Computed values

revPBE predicts that the (110) facet of BeOs$_2$Si [Fm$\bar{3}$m] (8.1 Å thick layer) has a theoretical bandgap energy of 0.00 eV.
HSE06 predicts that a 2D slab of BiSbSe$_2$Te [R$\bar{3}$m] (2 layers thick) has a theoretical bandgap energy of 1.08 eV. Experimentally, bulk BiSbSe2Te (tetradymite solid solution, R-3m) has a band gap of 0.3 eV (77 K, scanning tunneling spectroscopy).
PBE predicts that a Mn atom occupying a Cr lattice site in CuAlCr$_4$S$_8$ [I$\bar{4}$m2] (1 out of 8) has a total spin magnetic moment of the cell of 23 μ_B and a largest local spin magnetic moment μ$_{spin}$ of 2.646 μ_B.
PBE+D3(BJ) gives a 2D slab of ordered WS$_{0.5}$Se$_{1.5}$ [C2/m] (1L) a hole effective mass (harmonic mean over directions) of 0.452 m_e.
PBE gives GeSi3C3Sn [P3m1] an electronic density of states near the Fermi level (within about 0.4 eV) of 0.149 states/eV per atom.
LDA predicts that Heusler Co2MnSi [Fm-3m] has an electronic density of states near the Fermi level (within about 0.2 eV) of 0.294 states/eV per atom, an average v$_F$ of 5.271 10⁵ m/s, a spin polarization ratio near the Fermi energy of 98.52 % and a largest local spin magnetic moment μ$_{spin}$ of 3.169 μ_B. When Co2MnSi (Fm-3m) is measured, the ordered moment is 3.6 μB (L21, for Mn).
r2SCAN+D3(BJ) predicts that a Pb atom occupying a Bi lattice site in demicheleite-(Br) (BiSBr) (1 out of 8) has a theoretical largest E$_g$ near the Fermi energy of 2.182 eV and a theoretical HOMO-LUMO gap of 0.000 eV. When undoped BiSBr (Pnma) is measured, the optical gap is 1.96 eV (optical absorption).
r2SCAN gives the (001) facet of baddeleyite-type TiO$_2$ [P2$_1$/c] (5.0 Å thick layer) a specific surface energy of 0.85 J/m2. As measured, TiO2 (rutile, P42/mnm) has a mean surface energy of 2.2 J/m² (surface enthalpy).
LAK predicts that the (11$\bar{2}$0) facet of wurtzite BP (11.2 Å thick layer) has an electron affinity of 4.45 eV.
PBEsol predicts that ordered Hf$_{0.5}$Zr$_{0.5}$C [P$\bar{6}$m2] has an atomic volume of 12.4 A^3/atom.
PBEsol gives a neutral Se vacancy (3-fold site) in a sheet of Sb4SSe2Te3 (20-atom cell) (remark: doubtful) an electron affinity of 4.19 eV.
PBEsol gives MnNiO₆Ti₂ [R3] (remark: not the ground state) a largest local spin magnetic moment μ$_{spin}$ of 4.237 μ_B.